When VW4C5 in P-6m2 is calculated with DFT-r2SCAN, the bulk modulus K is 373 GPa.
When rhombohedral Gd3Ir7B2 in R-3m is calculated with DFT-r2SCAN, the bulk modulus K is 220 GPa.
We ran DFT-r2SCAN on hexagonal CeIrPb in P-62m and found that its bulk modulus K is 104 GPa.
We ran DFT-r2SCAN on Ru2VGa in Fm-3m and found that its bulk modulus K is 261 GPa.
When rhombohedral NaTaN2 in R-3m (without spin polarization) is calculated with DFT-r2SCAN, the bulk modulus K is 147 GPa.
We ran DFT-r2SCAN on hexagonal Ni2Ga in P6_3/mmc (without spin polarization) and found that its bulk modulus K is 188 GPa.
We ran DFT-PBE on orthorhombic ReFeB in Pnma and found that its bulk modulus K is 353 GPa.
We ran r2SCAN+rVV10 on monoclinic uranyl metaborate in C2/c and found that its bulk modulus K is 54 GPa.
We ran DFT-r2SCAN on TiCo2Ni in P4/mmm and found that its bulk modulus K is 192 GPa.
We ran DFT-r2SCAN on hexagonal Pt2HfGe in P6_3/mmc and found that its bulk modulus K is 196 GPa.
We ran DFT-r2SCAN on hexagonal SrNiP in P6_3/mmc (without spin polarization) and found that its bulk modulus K is 85 GPa.
When hexagonal Mo4SiP3 in P-6m2 is calculated with DFT-r2SCAN, the bulk modulus K is 224 GPa.
When orthorhombic YAuZn in Imm2 is calculated with DFT-r2SCAN, the bulk modulus K is 87 GPa.
We ran DFT-r2SCAN on orthorhombic Pd5PtBi4 in Pmm2 (without spin polarization) and found that its bulk modulus K is 110 GPa.
We ran DFT-r2SCAN on palmierite-type strontium orthophosphate and found that its bulk modulus K is 96 GPa. In experiments on it, the bulk modulus is 89.5 GPa (powder, room-temperature synchrotron XRD in multianvil press to 20 GPa).
We ran DFT-r2SCAN on tetragonal aluminium tantalate in I4_1/a and found that its bulk modulus K is 257 GPa.